Simulation summary

Q: What does SCAN give for mercury indium sulfide [I-4]?
A: The m_h* (harmonic average over directions) is 0.415 m_0.

Task: estimate the DFT-PBEsol result for ScAgTe2 [R3m].
Answer: volume per atom 28.0 Å³ per atom

Q: What does DFT-PBE give for TiSi4C5 [R3m] (remark: without LO-TO splitting)?
A: The highest optical phonon frequency at Γ is 864 cm-1.

Task: estimate the MACE-MPA-0 (machine-learned potential) result for Fe8Co5Ni3 [P2/m] (remark: doubtful: it relaxed to a cell whose proportions differ from the given one's by over 8%).
Answer: shear modulus (VRH average) 74.81 GPa, modulus of elasticity (Hill average) 198.4 GPa, Poisson's ratio (Hill) 0.326, isotropic aggregate V_P 5.966 km s⁻¹, polycrystalline transverse sound velocity 3.031 km s⁻¹ and θ_D from the mean sound velocity 445.6 K

Task: estimate the PET-OMAD-S (machine-learned potential) result for ScInGaAlN4 [Pm].
Answer: volume per atom 12.7 Å³ per atom

Task: estimate the DFT-PBEsol result for a two-dimensional (2D) nanosheet of Hf2MoTiS8 (hafnium molybdenum titanium sulfide).
Answer: average DOS within approximately ±0.2 eV of the Fermi level 0.456 states/eV per atom, spin polarization near E_F 9.74 % and largest atomic spin magnetic moment 0.349 Bohr magnetons

Task: estimate the DFT-PBE result for a two-dimensional (2D) nanosheet of SnCdTe2 (tin cadmium telluride) (on the lattice of SnGeTe2).
Answer: calculated band gap E_g 0.00 eV

Q: What does DFT-PBEsol give for LaScSi2O7 [C2] (remark: doubtful)?
A: The m_h* (harmonic average over directions) is 2.485 m_0.

Task: estimate the DFT-PBEsol result for BaSrZr2O6 (barium strontium zirconium oxide) [Amm2] (+1% biaxial strain in the (001) plane, other dimensions held).
Answer: electron effective mass m* 0.52 m_0

Q: What does DFT-PBEsol give for SnPbS2 (tin lead sulfide) [Imma]?
A: The volume per atom is 24.7 Å³ per atom.

Task: estimate the HSE06@PBE result for tantalum pentoxide [Cmmm] (-3% biaxial strain in the (001) plane).
Answer: calculated min. direct gap 4.448 eV
As measured, unstrained Ta2O5 (Amm2) has a band gap of 4.0 eV (powder, diffuse reflectance).

Q: What does DFT-PBE give for a sheet of Re3WS4Se4 (remark: doubtful: it includes the strain energy of another functional's geometry)?
A: The formation enthalpy is -0.33 eV/atom.

Q: What does DFT-PBEsol give for Ga2PAs [P3m1] (+3% biaxial strain in the (0001) plane, other dimensions held)?
A: The energy relative to the unstrained structure is 20.80 meV atom⁻¹ and the mean in-plane stress σ_∥ (positive = tensile) is 5.039 GPa.

Task: estimate the DFT-PBEsol result for PdPtSn8 intermetallic [C222] (+3% uniaxial strain along [100]).
Answer: volume per atom 23.8 Å³ per atom

Q: What does rev-vdW-DF2 give for AlB3N2As2 [Pmm2]?
A: The unit-cell edge length a is 3.165 Å, the cell length b is 6.302 Å, the length of lattice vector c is 5.501 Å, the volumetric mass density is 3.591 g/cm³ and the mean nearest-neighbour distance is 1.635 Å.

Task: estimate the DFT-PBE result for Ni2AuSn intermetallic [Fm-3m].
Answer: formation enthalpy -0.10 eV/atom